TiNbRu$_{2}$ (P4/mmm), neutral point defect Ru$_\text{Ti}$, 32-atom host supercell
functional: PBE
mean outward shift of the defect site's first shell of neighbours: 0.106 Å
largest shift of a host atom: 0.132 Å

rutile TiO2 (P42/mnm), (100) surface, 6.9 Å film
functional: PBEsol
ionization potential: 7.82 eV
measured: TiO2 (P42/mnm): ionisation energy 8.2 eV ((110) face)

Rh2O3(II)-type In$_{2}$O$_{3}$, neutral point defect Li$_\text{i}$, 40-atom host supercell
functional: r2SCAN
largest shift of a host atom: 0.410 Å

Co$_{2}$C(100) slab (Pnnm), slab thickness = 4.3 Å
functional: PBEsol
density of states within about 0.2 eV of the Fermi level: 1.223 states/eV per atom
spin polarisation near the Fermi level: -57.21 %
largest spin moment on one atom: 0.904 μB

MgZn$_{3}$O$_{4}$ (Pm$\bar{3}$m), neutral point defect Mg$_\text{Zn}$, pure-element reservoirs, 32-atom supercell
functional: TPSS
remark: doubtful: it includes the strain energy of another functional's geometry
formation energy: -2.91 eV

Sr$_{4}$Se$_{3}$S (Pm$\bar{3}$m)
functional: LAK
mean electron effective mass: 0.42 electron masses

Pb5S4Se (R-3m), (11-20) surface, 6.3 Å film
functional: PBEsol
surface energy: 0.63 J/m²

SnSi2Ge3 (I-4m2), (100) surface, 8.2 Å film, hydrogen-capped
functional: PBE
electron affinity: 3.54 eV